Computed values

## BaIr2In9 (space group P6/mmm)
DFT-r2SCAN results
a-axis lattice constant: 8.927 Å
length of lattice vector c: 4.327 Å
calculated density: 8.648 g/cm^3
mean NN distance: 2.852 Å
lab value: a = 8.855, c = 4.27 Å (293 K, diffraction)

## Sc2AsPO6 (space group R3m)
DFT-PBEsol results
mean atomic volume: 14.2 Å^3/atom

## InGaAl5N7 (space group R3m)
DFT (LDA) results
remark: doubtful: it includes the strain energy of another functional's geometry
formation energy: -1.34 eV atom⁻¹

## C14H8S2 (space group P21/c), on the lattice of C14H8Se2
PBEsol+D3(BJ) results
remark: doubtful
harmonic mean of the directional hole effective masses: 4.822 m0

## TaV2Ge2 (space group P4/mbm), +1% uniaxial strain parallel to [100]
LAK results
mean atomic volume: 15.3 Å^3/atom

## Nb8Rh (space group Fmmm)
DFT-PBEsol results
ΘD (elastic): 343.9 K

## ZrPt7 (space group Fm-3m), +3% uniaxial strain along [111]
LDA (VWN) results
mean density of states in a window of roughly ±0.2 eV centred on EF: 1.008 states/eV per atom

## AuAgCl6 (space group P312)
DFT-HSE06 results
calculated Eg (direct): 1.358 eV